First-principles data

PET-OMat-S (machine-learned potential) predicts that GdB2C2 (space group P4/mbm, no. 127) has a volume of 11 Å³ per atom. PBEsol gives B1 gallium(III) arsenide a volume of 19 Å³ per atom. Experiment gives GaAs (F-43m) a volume of 22.59 Å³/atom (diffraction). r²SCAN+D3(BJ)-ATM+SOC predicts that wurtzite AlAs (space group P63mc) has a volume of 23 Å³ per atom. Measurements on AlAs (F-43m) find a volume of 22.67 Å³/atom (diffraction). PBE+U predicts that NiNa2Ge2O6 (space group Fdd2, no. 43) has a volume of 14 Å³ per atom. PBE gives CoAgCu3 (space group Imm2) (-0.5% uniaxial strain along [010]) a volume of 13 Å³ per atom. PET-MAD-S 1.6 (machine-learned potential) gives Pt4TiZr3Si4 (space group Pm, no. 6) (+2% biaxial strain in the (001) plane) a volume of 16 Å³ per atom. PBEsol gives K2Te3 (space group Pnma) a volume of 36 Å³ per atom. In experiments on it, the volume is 38.32 Å³/atom (diffraction). PET-OMAD-S (machine-learned potential) gives Pt4SiGe3 (space group Pm, no. 6) (+1% biaxial strain in the (100) plane) a volume of 16 Å³ per atom.